Computed values

We ran HSE06+D3(BJ) on 2H-SnS2 (strained +2.4% in shear between [0001] and [11-20]) and found that its theoretical energy band gap is 2.3 eV. When unstrained SnS2 (P-3m1) is measured, the band gap is 2.2 eV (298 K, direct).

When TiVRu2N2 (Imm2, #44) is calculated with r2SCAN, the formation energy per atom is -0.6 eV/atom.

When Mn2CoZn (P4mm, #99) (under biaxial strain of +1.5% in the (100) plane, other dimensions fixed) is calculated with PBEsol, the lowest optical phonon frequency at Γ (imaginary shown as negative) is 155.8 cm^-1.

When tiemannite (HgSe) (-2% equibiaxial strain in (111)) is calculated with r2SCAN, the volume is 29 A^3/atom. Experimentally, unstrained HgSe (F-43m) has a volume of 28.07 Å³/atom (diffraction).